We ran WC on an atomically thin sheet of GeSc2Te4 (+2.4% uniaxial strain along the shortest lattice vector, other dimensions fixed) (remark: doubtful) and found that its effective mass of electrons is 0.39 m_e. When In2B3NAs4 (R3m, rhombohedral) is calculated with PET-OMAD-S (machine-learned potential), the formation energy is 0.18 eV atom⁻¹. We ran DFT (PBE) on Ba2CrVS6 (P-3m1) and found that its density of states N(E) averaged over approximately E_F ± 0.2 eV is 0.359 states/eV per atom, its degree of spin polarisation around E_F is 51.01 % and its maximum atom-resolved spin moment is 2.186 μB. We ran GFN1-xTB (tight binding) on SnSi2 (Fm-3m, cubic) and found that its mean atomic volume is 21.8 A^3/atom. We ran GFN1-xTB (tight binding) on CSi7 (P-4m2, tetragonal) and found that its B_0 is 107 GPa. We ran HSE06@PBE on CsMgBiH6 (P3m1) and found that its calculated E_g^dir is 4.071 eV. When FeSi-type RuGe is calculated with WC (remark: doubtful: it includes the strain energy of another functional's geometry), the formation energy is -0.27 eV atom⁻¹. We ran DFT (PBEsol) on HfTiSnSiO8 (I-4m2, tetragonal) (external pressure of 16 GPa) and found that its calculated E_g is 2.97 eV. We ran DFT (PBE) on InGaAl2N4 (I-42m) and found that its mean atomic volume is 12.1 A^3/atom. When 1T-VSe2 is calculated with DFT (PBE) (remark: doubtful: it includes the strain energy of another functional's geometry), the formation energy is -0.69 eV atom⁻¹. We ran DFT (PBEsol) on MnPt2CoB2 (Cm) (+3.6% biaxial strain in the (001) plane) and found that its unit-cell parameter a is 7.770 angstrom, its unit cell dimension b is 4.676 angstrom, its unit-cell parameter c is 5.287 angstrom, its mass density is 13.32 g/cc, its mean nearest-neighbor separation is 2.150 angstrom and its distance from boron to the closest atom in its first coordination shell is 1.966 angstrom. We ran DFT (PBE) on Cu5Sn3 (P-6m2, hexagonal) and found that its density of states N(E) averaged over approximately E_F ± 0.2 eV is 0.303 states/eV per atom. We ran PET-MAD-S 1.6 (machine-learned potential) on K2CdSiSe4 (I-4) and found that its mean atomic volume is 29.8 A^3/atom. When CuAu-ordered InGaP2 (+0.75% axial strain in the [110] direction) is calculated with GFN1-xTB (tight binding) (remark: without LO-TO splitting), the top zone-centre optical mode is 334 cm⁻¹. As measured, unstrained InGaP2 (alloy, F-43m) has a highest zone-centre phonon of 372 cm⁻¹ (infrared transmission). We ran DFT (PBE) on TaFe (Cmmm, orthorhombic) and found that its density of states N(E) averaged over approximately E_F ± 0.4 eV is 0.811 states/eV per atom and its maximum atom-resolved spin moment is 1.828 μB. We ran r2SCAN meta-GGA on MgNi2O3 (P-3m1, trigonal) ((0001) plane strained biaxially by -3%) and found that its magnetic moment per atom is 0.67 μB/atom. We ran PET-OMAD-S (machine-learned potential) on GaB4As5 (Cm, monoclinic) and found that its formation energy is 0.01 eV atom⁻¹. We ran DFT (PBE) on NbTaGa6 (C2/m, monoclinic) and found that its mean atomic volume is 16.1 A^3/atom. We ran vdW-DF2 on Li2ScTa (Pmm2, orthorhombic) (+0.75% axial strain in the [100] direction) and found that its average v_F is 2.838 10⁵ m/s, its strain energy per atom is 0.354 meV/atom and its tension-positive uniaxial stress is 0.626 GPa. We ran r2SCAN+D3(BJ) on TaNbSeSTe2 (P3m1, trigonal) (external pressure of 8 GPa) and found that its density of states N(E) averaged over approximately E_F ± 0.4 eV is 0.727 states/eV per atom. When zincblende CuCl (+1.5% axial strain in the [110] direction) is calculated with GFN1-xTB (tight binding), the mean atomic volume is 20.9 A^3/atom. Measurements on unstrained CuCl (F-43m) find a volume of 19.90 Å³/atom (diffraction). We ran PBEsol+U on LuNbO4 (P21) and found that its effective mass of electrons is 1.74 m_e. We ran PBE0 on MoSSe (P-6m2, hexagonal) ((0001) in-plane biaxial strain of +2%, no out-of-plane cell relaxation) and found that its calculated E_g is 1.37 eV. Measurements on MoSSe (P3m1) find an optical gap of 1.78 eV (film, 1 layer, 0 K, photoluminescence of the neutral exciton). We ran DFT (PBEsol) on TaSi3C2Ge2 (Cmm2, orthorhombic) (external pressure of 5 GPa) and found that its mean atomic volume is 14.5 A^3/atom.